First-principles data

CO2 [Pa-3], at 6 GPa | PET-OMAD-S+D3(BJ) (machine-learned potential) | cell volume per atom 11 A^3/atom [experiment: CO2 (Pa-3) at ambient pressure: volume 14.82 Å³/atom (150 K, diffraction)]
PtAu2Cu [Cmmm] | r²SCAN | near-Fermi-level density of states (DOS, window half-width ≈ 0.2 eV) 0.304 states/eV per atom | average electron speed at the Fermi level 8.466 10⁵ m/s | free-carrier plasma energy averaged over all directions 6.738 eV | orientation-averaged ρλ product 10.54 10⁻¹⁶ Ω m²
HfTaTi2N2 [Pm] | PET-MAD-S 1.6 (machine-learned potential) (remark: without LO-TO splitting) | ω_max(Γ) 584 cm⁻¹
NaAs3 (sodium arsenide) [R-3m, No. 166] | PBEsol | ρ_calc 3.102 g/cm3 | avg. NN distance rNN 2.443 angstrom | a-axis length 5.155 angstrom | length of lattice vector c 17.29 angstrom | average first-shell bond length around the As site 2.243 angstrom